Computed values

When ScInGa2S6 (P-3m1) is calculated with revTPSS (remark: doubtful: it includes the strain energy of another functional's geometry), the energy of formation is -0.84 eV/atom. When TaVO5 (Pm) is calculated with DFT-PBE, the energy of formation is -2.49 eV/atom. We ran DFT-PBE on TaMoN2 (Pmm2) and found that its energy of formation is -0.73 eV/atom. When Hf2ZrS2Se4 (Cm) is calculated with PET-MAD-S 1.6+D3(BJ) (machine-learned potential), the energy of formation is -1.67 eV/atom. When a two-dimensional (2D) nanosheet of HfZrNbSe6 is calculated with MACE-MPA-0 (machine-learned potential), the energy of formation is -1.14 eV/atom. We ran DFT-PBE on cuprite Cu2O and found that its energy of formation is -0.39 eV/atom. Experimentally, it has a formation enthalpy of -169 kJ/mol, or -0.584 eV/atom (298 K). We ran r²SCAN+D3(BJ) on Te3Cl2 (P2_1/c) and found that its energy of formation is -0.40 eV/atom. Experimentally, Te3Cl2 (P21/c) has a formation enthalpy of -154.14 kJ/mol (298.15 K, e.m.f.). We ran LAK on La2TaNbO8 (P2) (remark: doubtful: it includes the strain energy of another functional's geometry) and found that its energy of formation is -3.55 eV/atom. When Ga5PAs4 (I-4m2) is calculated with DFT-PBEsol (remark: doubtful: it includes the strain energy of another functional's geometry), the energy of formation is -0.33 eV/atom. When ZrSn2O (Cmmm) is calculated with AM05 (remark: doubtful: it includes the strain energy of another functional's geometry), the energy of formation is -0.65 eV/atom. When BaMnSO2 (P4/mmm) is calculated with DFT (LDA), the energy of formation is -1.78 eV/atom. We ran DFT-PBE on Si7C6Ge (Imm2) and found that its energy of formation is -0.06 eV/atom. We ran MACE-MPA-0 (machine-learned potential) on AuZnAl (F-43m) and found that its energy of formation is -0.28 eV/atom. When HfZrO4 (P-4m2) is calculated with DFT-PBEsol, the energy of formation is -3.59 eV/atom. When a sheet of Sn2Cd2S3Te is calculated with rev-vdW-DF2, the energy of formation is -0.35 eV/atom. When Hf5As5O2 (C2/m) is calculated with MACE-MPA-0 (machine-learned potential), the energy of formation is -1.41 eV/atom. When PbTaCSn (P3m1) is calculated with DFT-PBEsol, the energy of formation is 0.78 eV/atom. When AlB3N2As2 (P3m1) is calculated with DFT-PBE (remark: doubtful: it includes the strain energy of another functional's geometry), the energy of formation is -0.18 eV/atom. We ran PET-OMAD-S (machine-learned potential) on Sc2BAlN4 (P4/mmm) and found that its energy of formation is -0.83 eV/atom. When TaSTe (P-6m2) is calculated with DFT-PBEsol (remark: doubtful: it includes the strain energy of another functional's geometry), the energy of formation is -0.69 eV/atom. When Pb2ZrTiO6 (P4mm) is calculated with revPBE (remark: doubtful: it includes the strain energy of another functional's geometry), the energy of formation is -2.23 eV/atom. We ran DFT-PBEsol on Ta5Ge3 (P6_3/mcm) and found that its energy of formation is -0.34 eV/atom. We ran SevenNet-0 (machine-learned potential) on SbB2N3 (P-6m2) (remark: doubtful: it includes the strain energy of another functional's geometry) and found that its energy of formation is 0.01 eV/atom. We ran DFT-PBE on LiNaTa2O6 (P4/mmm) and found that its energy of formation is -2.62 eV/atom. We ran DFT-PBE on Sc2Ni2Sn (P4/mbm) and found that its energy of formation is -0.61 eV/atom. We ran DFT-PBE on MgCO3 (Pnma) and found that its energy of formation is -2.04 eV/atom. When MgCO3 (R-3c) is measured, the formation enthalpy is -1111 kJ/mol (298.15 K, Holland-Powell assessment of calorimetry and phase equilibria). We ran DFT-PBEsol on HfCoNiSi2 (F222) (F222-ordered) and found that its energy of formation is -0.80 eV/atom. We ran DFT-PBE on TiNbSe4 (Cmmm) and found that its energy of formation is -0.86 eV/atom. We ran DFT-PBE on Mn4Pt3Si (C2) and found that its energy of formation is -0.32 eV/atom. We ran DFT-PBEsol on Mo3SiC4 (P-43m) and found that its energy of formation is 0.46 eV/atom. When LaSc2AlN4 (P2/m) is calculated with DFT-PBE, the energy of formation is -1.25 eV/atom. When BiSbAs2O10 (P-1) is calculated with PBE+D3(BJ) (remark: doubtful: it includes the strain energy of another functional's geometry), the energy of formation is -1.07 eV/atom.